Within r2SCAN+D4, GeCl2 (germanous chloride) [#164] is found to have a density of 3.07 g/cm³.
Within DFT-HSE06, Cd2P3I [#15] is found to have a computed band gap of 1.81 eV. As measured, it has a band gap of 1.74 eV (powder).
Within DFT-r2SCAN, Hf2PTe [#194] is found to have a net moment of 0.00 μB/atom.
Within DFT-r2SCAN, MgAlSiN3 [Cc] is found to have an energy of formation of -1.46 eV/atom.
(AsBr3)(BrCl)3 [#146] was studied in DFT-HSE06, where its computed band gap equals 3.35 eV.
KLuF4 (potassium lutetium tetrafluoride) [#63] was studied in DFT-r2SCAN, where its energy of formation equals -3.91 eV/atom.
Within DFT-r2SCAN, Nd2Ti2O5Se2 [C2/m] (remark: without LO-TO splitting) is found to have a top optical phonon of 851 cm-1.
SbSI (antimony sulphoiodide) [#62] was studied in HSE06+D3, where its computed band gap equals 2.19 eV. As measured, it has an optical gap of 1.95 eV (paraelectric, 300 K, optical absorption edge).
CaIrO3-type Al2O3 [Cmcm] was studied in DFT-r2SCAN, where its computed band gap equals 5.58 eV. Experiment gives Al2O3 (α, corundum, R-3c) a band gap of 8.75 eV.
Na2SnSe3 [Cmc21] was studied in r2SCAN+rVV10, where its energy above competing phases equals 57 meV/atom.
CsKTeO3 [#164] was studied in an independent-particle absorption spectrum (r2SCAN, shifted to HSE06's gap), where its electronic permittivity by independent particles equals 3.04, its Abbe number equals 29.9, its spread of the onset of absorption between polarisations equals 0.10 eV, its absorption coefficient at 240 nm equals 23.77 per μm and its computed height of the onset of absorption above the band gap equals 0.16 eV.
Rb2ZrO3 (rubidium metazirconate) [#36] was studied in r2SCAN, averaged at 300 K, where its mean hole mass equals 22.90 mₑ.
PdGeSe [Pca21] was studied in r2SCAN+rVV10, where its net moment equals 0.00 μB/atom.
Within r2SCAN, fully quasi-harmonic, BaSiF6 (barium fluosilicate) [#166] is found to have a mean linear thermal expansion at 300 K in the full quasi-harmonic approximation by r2SCAN of 22.1 10⁻⁶/K.
Within DFT-HSE06, BaCa2F6 [#71] is found to have a net moment of 0.00 μB/atom.
InZrTaN4 [#46] was studied in DFT-r2SCAN, where its electronic permittivity equals 8.49, its lowest optical vibration at Γ equals 38 cm⁻¹, its highest vibration at Γ, with the longitudinal shift equals 784 cm⁻¹ and its mean frequency of the polar vibrations equals 201 cm⁻¹.